Calculated properties

crystal, space group, system, observed, method, result
AgPt2Ba2, Immm, -, -, DFT-r2SCAN, magnetic moment 0.00 Bohr magnetons per atom
MoW, Cmmm, -, -, "Eliashberg theory (on r2SCAN's linear response, with PBEsol's spin-orbit correction)", "Sommerfeld coefficient γ (r2SCAN, SOC-corrected where applicable) 2.84 mJ/(mol K²); anisotropic Eliashberg Tc with the r2SCAN functional (incl. SOC correction, if any) 0.1 K; λ 0.33; superconducting transition temperature from isotropic Eliashberg theory 0.0 K; product λ⟨ω²⟩ of EPC constant and mean square phonon frequency in r2SCAN, with any SOC correction 174 meV²; r2SCAN logarithmically averaged phonon energy ħω_log, with the spin-orbit coupling correction if any 21.6 meV"
CuRbCs2SiTe4, Cm, -, -, DFT-r2SCAN, B0 13 GPa
ferberite (WFeO4), -, -, "formation enthalpy = -1155 kJ/mol, or -1.995 eV/atom (powder, 298.15 K)", DFT-r2SCAN, E_f -2.05 eV per atom
ordered MoGa0.75Al4.25, P321, -, -, DFT-r2SCAN, E_f -0.24 eV per atom
Ta2SrO6, P-31m, -, "Ta2SrO6 (Pnma): band gap = 4.4 eV (powder, diffuse-reflection absorption spectroscopy)", r2SCANh, computed band gap 5.85 eV
V3TaO10, Pc, -, -, r2SCAN+U, B0 128 GPa
(102) MoZrN2 surface, Pnma, -, -, DFT-r2SCAN, surface energy σ 2.15 J/m^2
ordered Mg0.5Hg0.5O, R-3m, -, -, r2SCAN+rVV10, E_f -1.75 eV per atom
Pb2Tm2Ca4CO, P4/mmm, "gap: HSE06, wavelength: 365, period: 100, width: 30, height: 150", -, "Meep, on r2SCAN", wire-grid polarizer extinction ratio at 365 nm 32.3 dB; wire grid polarizer transmission (365 nm) 64 %
Ca2Sr7Ge3N6, P4/mbm, -, -, "a learned potential, on a structure that the potential relaxed and DFT didn't", "MLIP-relaxed volume (no DFT relaxation) 20.90 Å3/atom; MLIP formation energy (MLIP-relaxed structure, no DFT relaxation) -0.673 eV per atom; ΔE_MLIP vs. competing phases (MLIP-relaxed, not DFT-relaxed) 80 meV/atom"
Ir2TiZrSb2, P-4m2, temperature: 300, -, DFT-r2SCAN, "max. principal κL (300 K, BTE, r2SCAN) 16.47 W m-1 K-1; mean κ_lat at 300 K with no phonon–isotope scattering (r2SCAN phonon BTE) 16.02 W m-1 K-1; 4-phonon to total scattering rate ratio for heat-carrying modes (phonon BTE, r2SCAN, 300 K) 4.0 %; phonon mean free path at which the normalized cumulative κL reaches 0.5 (BTE with r2SCAN, T = 300 K) 68.3 nm; a-axis lattice thermal conductivity at 300 K (r2SCAN, phonon BTE) 16.47 W m-1 K-1; phonon thermal conductivity along b at 300 K from r²SCAN Boltzmann transport calculations 16.47 W m-1 K-1"
ReNbS4, Pmma, -, -, HSE06+D3, E_f -1.03 eV per atom
MgSiF6, P312, -, -, DFT-r2SCAN, modulus of rigidity 52 GPa; Young's modulus E 128 GPa
CsZr4O4(AsO4)3, P-42m, temperature: 300, -, DFT-r2SCAN, "lattice thermal conductivity along the c axis at 300 K (BTE, r2SCAN) 1.50 W m-1 K-1"
Al3B8, Cmmm, -, -, DFT-r2SCAN, E_f -0.01 eV per atom
SnCu3Cs2F12, P21/c, -, -, DFT-r2SCAN, B0 33 GPa
W3Mg2O8, R3m, -, -, r2SCAN+U, computed band gap 2.28 eV
CuAu-type In0.5Ga0.5P, -, temperature: 300, -, r2SCAN+rVV10, "max. principal κL (300 K, BTE, r2SCAN) 62.00 W m-1 K-1; mean κ_lat at 300 K with no phonon–isotope scattering (r2SCAN phonon BTE) 60.44 W m-1 K-1; 4-phonon to total scattering rate ratio for heat-carrying modes (phonon BTE, r2SCAN, 300 K) 26.5 %; phonon mean free path at which the normalized cumulative κL reaches 0.5 (BTE with r2SCAN, T = 300 K) 446.9 nm; a-axis lattice thermal conductivity at 300 K (r2SCAN, phonon BTE) 62.00 W m-1 K-1; phonon thermal conductivity along b at 300 K from r²SCAN Boltzmann transport calculations 62.00 W m-1 K-1"
(20-1) C14H24 surface, C2/m, -, -, r2SCAN+rVV10, surface energy σ 0.10 J/m^2
Ti2Nb3Al, P-3m1, -, -, DFT-r2SCAN, atomic volume 17.1 Å3/atom
ordered In0.8Al0.2, I4/m, -, -, r2SCAN+rVV10, density 6.71 g cm⁻³; decomposition energy ΔEd (compound minus competing phases) 109 meV/atom; energy of cohesion 2.76 eV per atom; N(EF) 0.41 per eV per atom
Fe3Ge2O8, C2/m, -, -, r2SCAN+U, modulus of rigidity 48 GPa; Young's modulus E 122 GPa
ScW4C5, P63/mmc, -, -, DFT-r2SCAN, B0 343 GPa